Calculated properties

| crystal | space group | system | functional | remark | result | lab value |
|---|---|---|---|---|---|---|
| hexagonal SrPtSb | No. 187 | (11-20)-oriented surface, 6.8 Å film | HSE06 | doubtful: it includes the strain energy of another functional's geometry | surface energy 0.95 J m⁻² | - |
| Ta2Co3Au2 | R-3m | - | BEEF-vdW | - | average volume per atom 15.4 Å^3/atom | - |
| La9InAl2 | P4/mmm | - | HSE06 | - | mean density of states in a window of roughly ±0.4 eV centred on EF 0.959 states/eV per atom | - |
| monoclinic Ga4AsSb3 | No. 8 | neutral Sb_i, 32-atom cell | TASK | - | calculated E_gap (HOMO-LUMO) 0.000 eV | - |
| Mg2Th | Fd-3m | neutral Mg-on-Th antisite, 24-atom cell, Mg-rich | MS-PBEl | doubtful: it includes the strain energy of another functional's geometry | formation energy 0.22 eV | - |
| W6Mo | I4/mmm | (100) surface, 7.9 Å film | PBEsol | doubtful: this method may have relaxed the cell to another structure than the given one | surface energy 4.30 J m⁻² | - |
| NbW3S5Te3 | P3m1 | neutral Te vacancy (site 3 of 3), 36-atom cell, from the pure elements | HSE06 | doubtful: it includes the strain energy of another functional's geometry | formation energy 1.04 eV | - |
| monoclinic Li2YScSe4 | No. 10 | neutral Li_Y, 32-atom cell | r²SCAN | - | mean outward relaxation of the nearest neighbours around the defect -0.028 Å; maximum atomic displacement in the host lattice 0.179 Å | - |
| tetragonal Sr3SiO5 (tristrontium silicate) | No. 130 | - | HSE06 | - | a-axis length 7.037 Å; c 10.74 Å | a = 6.934, c = 10.72 Å (diffraction) |
| Pb3SSeTe | P21/m | - | PBEsol | - | heat of formation -0.41 eV atom⁻¹ | - |
| Ti6V2CN3 | Cm | Zr substituting for Ti (site 1 of 6), 1 in 18 | r²SCAN | - | a-axis length 9.739 Å; unit-cell parameter b 4.034 Å; c 8.473 Å; average nearest-neighbor distance at the 3-coordinate dopant site 2.190 Å; volume change per atom 1.359 % | - |
| Cd5ZnSe2Te4 | P3m1 | Sb substituting for Te (site 2 of 4), 1 in 16 | PBEsol | doubtful: the moment doesn't fit the electron count, so bands are partly filled on this k-mesh | total magnetization of the cell 0.556 Bohr magnetons; maximum local spin moment 0.116 Bohr magnetons | - |
| hexagonal Zn4Al3 | No. 176 | neutral V_Zn (next to 3 Al and 9 Zn), 28-atom cell, Al-rich | LDA | doubtful: it includes the strain energy of another functional's geometry | formation energy 0.31 eV | - |
| Cu3Ge | Pm-3m | (311) surface, 6.6 Å film | LDA | - | workfunction 4.85 eV | Cu3Ge (ε1 (orthorhombic), Pmmn): work function = 4.47 eV (film, epitaxial on c-plane sapphire, twinned, average over surface, KPFM) |
| MgTaGe | P4/nmm | - | PET-OMat-S (machine-learned potential) | - | heat of formation -0.23 eV atom⁻¹ | - |
| tetragonal Mg5Zn4Al4 | No. 87 | - | PET-OMAD-S (machine-learned potential) | - | GH 23.74 GPa; polycrystalline Young's modulus (Hill) 62.27 GPa; C11 85.61 GPa; C12 30.75 GPa; C13 45.42 GPa; C33 83.15 GPa | - |
| rhombohedral NiGaSi2O6 | No. 146 | - | r2SCAN+rVV10 | - | net magnetic moment μ 0.11 Bohr magnetons per atom | - |
| monoclinic Cd3SSeTe | No. 9 | (010)-oriented surface, 3.8 Å film | r²SCAN | - | VBM depth below vacuum 5.77 eV | - |
| HfPdZn2 | F-43m | (110) surface, 8.9 Å film | r2SCAN+rVV10 | - | mean density of states in a window of roughly ±0.2 eV centred on EF 0.604 states/eV per atom | - |
| cubic YbPb3 | No. 221 | (111)-oriented surface, 8.3 Å film | HISS+SOC | doubtful | mean density of states in a window of roughly ±0.2 eV centred on EF 0.508 states/eV per atom | - |
| monoclinic Hf8CN5 | No. 8 | neutral V_Hf (site 6 of 8), 28-atom cell | PBEsol | - | mean density of states in a window of roughly ±0.4 eV centred on EF 0.397 states/eV per atom | - |
| hexagonal Hf3ZrIn3 | No. 176 | (0001)-oriented surface, 12.5 Å film | HSE06 | - | mean density of states in a window of roughly ±0.2 eV centred on EF 0.569 states/eV per atom | - |
| tetragonal LuPb2 | No. 139 | (101)-oriented surface, 10.9 Å film | HLE17 | - | workfunction 4.19 eV | - |
| tetragonal Pt4Ni3PdAu4Ga4 | No. 107 | - | HSE12s | - | mean density of states in a window of roughly ±0.4 eV centred on EF 0.242 states/eV per atom; ΔH_mix relative to PtPdAuGa (P4mm) and PtNiAuGa (P4mm) 11.85 meV per atom | - |